Computed values

CuZnSTe in R3m was studied in DFT (PBEsol), where its enthalpy of formation equals -0.26 eV per atom.
AlCu2Ru in Fm-3m was studied in PET-OMAD-S (machine-learned potential), where its enthalpy of formation equals -0.04 eV per atom.
GaCaO in P4/nmm was studied in r2SCAN+D3(BJ), where its enthalpy of formation equals -1.93 eV per atom.
Within DFT (PBEsol), InAlN2 in R-3m is found to have an enthalpy of formation of -0.49 eV per atom.
InAl2AsSb2 in I-4m2 was studied in TPSS (remark: doubtful: it includes the strain energy of another functional's geometry), where its enthalpy of formation equals -0.17 eV per atom.
Within DFT (r2SCAN), VZrC2 in P4/mmm is found to have an enthalpy of formation of -0.59 eV per atom.
Within PET-OMat-S (machine-learned potential), SnCs2Br5Cl in I4mm is found to have an enthalpy of formation of -1.46 eV per atom.
Within DFT (PBEsol), Mg3SbAs in C2/m is found to have an enthalpy of formation of -0.47 eV per atom.
Within PET-OMAD-S (machine-learned potential), rock-salt NbC is found to have an enthalpy of formation of -0.63 eV per atom. Experimentally, it has a formation enthalpy of -33 kcal/mol (NaCl type, 298 K).
LiBGeS4 in I-4 was studied in DFT (PBEsol), where its enthalpy of formation equals -0.64 eV per atom.
RuTi2C in P6_3/mmc was studied in DFT (r2SCAN), where its enthalpy of formation equals -0.69 eV per atom.
Al2InAs2Sb in I-4m2 was studied in PET-OMAD-S (machine-learned potential), where its enthalpy of formation equals -0.23 eV per atom.
Within PET-OMAD-S (machine-learned potential), YPb3S4 in Pm-3m is found to have an enthalpy of formation of -0.88 eV per atom.
TiAl3-type Pd3In in I4/mmm was studied in PET-MAD-S 1.6 (machine-learned potential), where its enthalpy of formation equals -0.51 eV per atom.
Ti2NbTaN4 in Cmmm was studied in DFT (PBE) (remark: doubtful: it includes the strain energy of another functional's geometry), where its enthalpy of formation equals -1.39 eV per atom.
VHfCSi in P4/mmm was studied in DFT (r2SCAN), where its enthalpy of formation equals 0.13 eV per atom.
Ta3InC in Pm-3m was studied in rev-vdW-DF2, where its enthalpy of formation equals -0.04 eV per atom.
Cu4I3Cl in P-43m was studied in PET-OMAD-S (machine-learned potential), where its enthalpy of formation equals -0.27 eV per atom.
Within DFT (PBEsol), Ba2NBr in R-3m is found to have an enthalpy of formation of -1.38 eV per atom.
Within PET-MAD-S 1.6 (machine-learned potential), CaCuN in P63/mmc is found to have an enthalpy of formation of -0.33 eV per atom.
AlRhRuNb in P4mm was studied in DFT (PBEsol), where its enthalpy of formation equals -0.62 eV per atom.
Within DFT (PBE), Li8SeS3 in Pm-3m is found to have an enthalpy of formation of -1.32 eV per atom.
TiZrC in R3m was studied in DFT-LDA, where its enthalpy of formation equals -0.69 eV per atom.
Within PET-OMat-S (machine-learned potential), NbTa in Pm-3m is found to have an enthalpy of formation of 0.00 eV per atom.
Within DFT (r2SCAN), TaTl3O4 in I-43m is found to have an enthalpy of formation of -1.69 eV per atom.
Within PET-OMAD-S (machine-learned potential), SnCdSeTe in P3m1 is found to have an enthalpy of formation of -0.29 eV per atom.
ZnBeS2 in P3m1 was studied in DFT (PBEsol), where its enthalpy of formation equals -0.90 eV per atom.
Within DFT (PBEsol), ZnHgSe2 in P3m1 is found to have an enthalpy of formation of -0.40 eV per atom.
Within r2SCAN+rVV10, GaInPAs in R3m (remark: doubtful: it includes the strain energy of another functional's geometry) is found to have an enthalpy of formation of -0.39 eV per atom.
full-Heusler SnNi2Ti was studied in MACE-MPA-0 (machine-learned potential), where its enthalpy of formation equals -0.43 eV per atom. Measurements on it find a formation enthalpy of -187 kJ/mol, or -0.485 eV/atom (298 K, direct reaction calorimetry).
K3CsBr4 in Pm-3m was studied in LAK (remark: doubtful: it includes the strain energy of another functional's geometry), where its enthalpy of formation equals -2.08 eV per atom.
TiKS2 in P-3m1 was studied in PET-MAD-S 1.6 (machine-learned potential), where its enthalpy of formation equals -1.59 eV per atom.